SevenNet-l3i5 (machine-learned potential) run on K₂HfH₆ in P6̄2m, hexagonal finished: elastic stiffness constant C44 = 14.56 GPa, ν_VRH = 0.228, longitudinal sound speed in the polycrystalline material = 3.735 km s⁻¹, aggregate shear-wave velocity VS = 2.217 km s⁻¹, elastic Debye temperature θD = 315.8 K
MACE-MPA-0 (machine-learned potential) run on Ga3B2P3Sb2 in R3m finished: elastic stiffness constant C44 = 28.73 GPa, ν_VRH = 0.329, Vickers hardness (empirical model) = 4.567 GPa
MACE-MPA-0 (machine-learned potential) run on CaMn₄Ge₆ in I4̄2m, tetragonal finished: elastic stiffness constant C44 = 55.33 GPa, ν_VRH = 0.249, longitudinal sound speed in the polycrystalline material = 5.090 km s⁻¹, aggregate shear-wave velocity VS = 2.942 km s⁻¹, elastic Debye temperature θD = 384.0 K
SevenNet-0+D3(BJ) (machine-learned potential) run on Ti3Ni4Bi4 in I-42m finished: elastic stiffness constant C44 = 22.54 GPa, maximum zone-centre phonon frequency ω_max of the modelled cell = 237.6 cm-1, ν_VRH = 0.387, longitudinal sound speed in the polycrystalline material = 4.154 km s⁻¹, aggregate shear-wave velocity VS = 1.783 km s⁻¹, elastic Debye temperature θD = 223.5 K
SevenNet-0 (machine-learned potential) run on Cu6Zn in R-3 finished: elastic stiffness constant C44 = 28.74 GPa, ν_VRH = 0.389, longitudinal sound speed in the polycrystalline material = 4.489 km s⁻¹, aggregate shear-wave velocity VS = 1.916 km s⁻¹, elastic Debye temperature θD = 280.9 K
SevenNet-0 (machine-learned potential) run on Ti₂Co₂In in P4/mbm, tetragonal finished: elastic stiffness constant C44 = 35.15 GPa, ν_VRH = 0.383, longitudinal sound speed in the polycrystalline material = 4.874 km s⁻¹, aggregate shear-wave velocity VS = 2.123 km s⁻¹, elastic Debye temperature θD = 291.5 K
PET-OMAD-S (machine-learned potential) run on Y₂HfN₃ in I4/mmm, tetragonal finished: elastic stiffness constant C44 = 137.2 GPa, ν_VRH = 0.213, longitudinal sound speed in the polycrystalline material = 6.874 km s⁻¹, aggregate shear-wave velocity VS = 4.152 km s⁻¹, elastic Debye temperature θD = 578.9 K
PET-OMat-S (machine-learned potential) run on Zr₆GeBi₂ in P6̄2m, hexagonal finished: elastic stiffness constant C44 = 53.51 GPa, ν_VRH = 0.303, longitudinal sound speed in the polycrystalline material = 4.382 km s⁻¹, aggregate shear-wave velocity VS = 2.329 km s⁻¹, elastic Debye temperature θD = 272.8 K
PET-OMAD-S (machine-learned potential) run on CuAl₈ in I4/mmm, tetragonal finished: elastic stiffness constant C44 = 36.94 GPa, ν_VRH = 0.307, longitudinal sound speed in the polycrystalline material = 6.218 km s⁻¹, aggregate shear-wave velocity VS = 3.279 km s⁻¹, elastic Debye temperature θD = 437.8 K
MACE-MPA-0 (machine-learned potential) run on Fe₃As in P6₃/mmc, hexagonal finished: elastic stiffness constant C44 = 8.48 GPa, ν_VRH = 0.411, longitudinal sound speed in the polycrystalline material = 4.142 km s⁻¹, aggregate shear-wave velocity VS = 1.610 km s⁻¹, elastic Debye temperature θD = 239.3 K
SevenNet-0 (machine-learned potential) run on Ba₂AuO₂Cl in R3̄m, rhombohedral finished: elastic stiffness constant C44 = 6.50 GPa, ν_VRH = 0.376, longitudinal sound speed in the polycrystalline material = 3.302 km s⁻¹, aggregate shear-wave velocity VS = 1.472 km s⁻¹, elastic Debye temperature θD = 165.1 K
PET-MAD-S 1.6 (machine-learned potential) run on SrCa₂Ga₂ in I4/mmm, tetragonal finished: elastic stiffness constant C44 = 16.19 GPa, ν_VRH = 0.288, longitudinal sound speed in the polycrystalline material = 4.031 km s⁻¹, aggregate shear-wave velocity VS = 2.198 km s⁻¹, elastic Debye temperature θD = 232.5 K
PET-OMat-S (machine-learned potential) run on MgVCo₂ in P4/mmm, tetragonal finished: elastic stiffness constant C44 = 74.89 GPa, ν_VRH = 0.280, longitudinal sound speed in the polycrystalline material = 5.877 km s⁻¹, aggregate shear-wave velocity VS = 3.251 km s⁻¹, elastic Debye temperature θD = 459.1 K
CHGNet 0.3.0 (machine-learned potential) run on CdCoOS in P4/nmm finished: elastic stiffness constant C44 = 8.31 GPa, ν_VRH = 0.355
SevenNet-l3i5 (machine-learned potential) run on ZrNbAlC in P6̄m2, hexagonal finished: elastic stiffness constant C44 = 72.44 GPa, ν_VRH = 0.289, longitudinal sound speed in the polycrystalline material = 6.274 km s⁻¹, aggregate shear-wave velocity VS = 3.417 km s⁻¹, elastic Debye temperature θD = 450.6 K
PET-OMat-S (machine-learned potential) run on Ni₂Cu₇ in P3̄1m, trigonal finished: elastic stiffness constant C44 = 51.56 GPa, ν_VRH = 0.328, longitudinal sound speed in the polycrystalline material = 5.145 km s⁻¹, aggregate shear-wave velocity VS = 2.601 km s⁻¹, elastic Debye temperature θD = 384.6 K
PET-OMat-S (machine-learned potential) run on Sc₆Sb₂P in P6̄2m, hexagonal finished: elastic stiffness constant C44 = 60.23 GPa, ν_VRH = 0.245
PET-OMat-S (machine-learned potential) run on LaRuNiAs2 in P4/nmm finished: elastic stiffness constant C44 = 70.17 GPa, ν_VRH = 0.282, longitudinal sound speed in the polycrystalline material = 5.061 km s⁻¹, aggregate shear-wave velocity VS = 2.789 km s⁻¹, elastic Debye temperature θD = 354.3 K
MACE-MPA-0 (machine-learned potential) run on BaPtZn in P-6m2 finished: elastic stiffness constant C44 = 23.91 GPa, ν_VRH = 0.324, longitudinal sound speed in the polycrystalline material = 3.026 km s⁻¹, aggregate shear-wave velocity VS = 1.546 km s⁻¹, elastic Debye temperature θD = 172.2 K
PET-OMat-S (machine-learned potential) run on InGa4AsSb4 in R3m finished: elastic stiffness constant C44 = 23.55 GPa, ν_VRH = 0.255, Vickers hardness (empirical model) = 3.878 GPa, longitudinal sound speed in the polycrystalline material = 3.843 km s⁻¹, aggregate shear-wave velocity VS = 2.205 km s⁻¹, elastic Debye temperature θD = 234.6 K
r2SCAN run on tetragonal perovskite lead(II) titanate finished: elastic stiffness constant C44 = 59.04 GPa, ν_VRH = 0.251, longitudinal sound speed in the polycrystalline material = 4.046 km s⁻¹, aggregate shear-wave velocity VS = 2.333 km s⁻¹, elastic Debye temperature θD = 327.7 K [experiment: C44 = 65.1 GPa (Brillouin scattering), Poisson's ratio = 0.2 (tetragonal perovskite), Debye temperature = 337 K (polycrystal, calorimetric, specific heat)]
MACE-MPA-0 (machine-learned potential) run on Mg₈Ag₆Sn in R3̄, rhombohedral finished: elastic stiffness constant C44 = 20.99 GPa, ν_VRH = 0.307, longitudinal sound speed in the polycrystalline material = 3.931 km s⁻¹, aggregate shear-wave velocity VS = 2.076 km s⁻¹, elastic Debye temperature θD = 247.9 K
PET-OMat-S (machine-learned potential) run on Sc4HfN4 in I4/m finished: elastic stiffness constant C44 = 120.7 GPa, ν_VRH = 0.207, longitudinal sound speed in the polycrystalline material = 7.371 km s⁻¹, aggregate shear-wave velocity VS = 4.482 km s⁻¹, elastic Debye temperature θD = 628.1 K
r2SCAN run on ilmenite CdSnO3 in R-3 finished: elastic stiffness constant C44 = 35.64 GPa, ν_VRH = 0.352, longitudinal sound speed in the polycrystalline material = 5.567 km s⁻¹, aggregate shear-wave velocity VS = 2.658 km s⁻¹, elastic Debye temperature θD = 377.5 K [experiment: CdSnO3 (perovskite structure, Pnma): longitudinal speed of sound = 6.33 km/s (polycrystal), transverse speed of sound = 3.38 km/s (polycrystal)]
SevenNet-0 (machine-learned potential) run on Rh₄PdAl₅ in P4/mmm, tetragonal finished: elastic stiffness constant C44 = 57.96 GPa, ν_VRH = 0.393, longitudinal sound speed in the polycrystalline material = 5.633 km s⁻¹, aggregate shear-wave velocity VS = 2.363 km s⁻¹, elastic Debye temperature θD = 332.2 K
PET-MAD-S 1.6 (machine-learned potential) run on Hf4GaSi in I422 finished: elastic stiffness constant C44 = 95.41 GPa, maximum zone-centre phonon frequency ω_max of the modelled cell = 302.9 cm-1, ν_VRH = 0.222, longitudinal sound speed in the polycrystalline material = 4.278 km s⁻¹, aggregate shear-wave velocity VS = 2.559 km s⁻¹, elastic Debye temperature θD = 315.8 K
PET-MAD-S 1.6 (machine-learned potential) run on BSi₂As in I4̄2d, tetragonal finished: elastic stiffness constant C44 = 96.38 GPa, ν_VRH = 0.211, Vickers hardness (empirical model) = 11.53 GPa, longitudinal sound speed in the polycrystalline material = 7.579 km s⁻¹, aggregate shear-wave velocity VS = 4.588 km s⁻¹, elastic Debye temperature θD = 596.2 K
SevenNet-l3i5 (machine-learned potential) run on ScTiAg₄ in P4/mmm, tetragonal finished: elastic stiffness constant C44 = 44.73 GPa, ν_VRH = 0.408
PBEsol run on Al4NPAs2 in I-42m finished: elastic stiffness constant C44 = 65.50 GPa, maximum zone-centre phonon frequency ω_max of the modelled cell = 563.7 cm-1, ν_VRH = 0.280, Vickers hardness (empirical model) = 7.534 GPa, longitudinal sound speed in the polycrystalline material = 6.904 km s⁻¹, aggregate shear-wave velocity VS = 3.819 km s⁻¹
SevenNet-l3i5 (machine-learned potential) run on Rh₅Ni in P4/mmm, tetragonal finished: elastic stiffness constant C44 = 134.4 GPa, ν_VRH = 0.332, longitudinal sound speed in the polycrystalline material = 5.683 km s⁻¹, aggregate shear-wave velocity VS = 2.851 km s⁻¹, elastic Debye temperature θD = 396.6 K
MACE-MPA-0 (machine-learned potential) run on CaMg2P2O8 in P-3 finished: elastic stiffness constant C44 = 26.49 GPa, ν_VRH = 0.326, longitudinal sound speed in the polycrystalline material = 6.835 km s⁻¹, aggregate shear-wave velocity VS = 3.475 km s⁻¹, elastic Debye temperature θD = 482.9 K
r2SCAN run on Sn₂SiGeO₈ in I4̄m2, tetragonal finished: elastic stiffness constant C44 = 78.13 GPa, ν_VRH = 0.318, longitudinal sound speed in the polycrystalline material = 7.547 km s⁻¹, aggregate shear-wave velocity VS = 3.900 km s⁻¹, elastic Debye temperature θD = 583.9 K